Compound	Space group	Case	Theory	Result	experimental value
ordered Ge2.5Si0.5N4	I-4	neutral nitrogen vacancy (next to 3 Ge), 28-atom cell	r2SCAN	total spin moment per cell 1 Bohr magnetons; largest single-site spin moment (m_max) 0.098 Bohr magnetons	-
Ir4Pt(110) surface	I4/m	4.3 Å film	LDA	mean density of states in a window of roughly ±0.2 eV centred on E_F 1.731 states/eV per atom	-
zincblende indium phosphide(110) surface	-	10.5 Å film	PBE	ionization potential (IP) 5.2 eV	ionisation energy = 5.69 eV ((110) face, photoelectric threshold)
Sn3Si7C2	Cm	-	r2SCAN	ΔE_f 0.4 eV/atom	-
Cd4S2SeTe	Cm	(010) surface, 8.6 Å film	HSE06@PBE	calculated E_g 2.3 eV	-
stannite-type Cu2FeGeS4	-	gallium at the germanium position, 1 in 4	PBEsol	substitution energy -0.8 eV	-
Hf3C2N	Immm	(001) surface, 19.4 Å film	SevenNet-0 (machine-learned potential)	surface energy σ 3.2 J/m2	-
wolframite-type magnesium tungstate(001) surface	P2/c	4.9 Å film	PET-MAD-S 1.6 (machine-learned potential)	surface energy σ 0.9 J/m2	-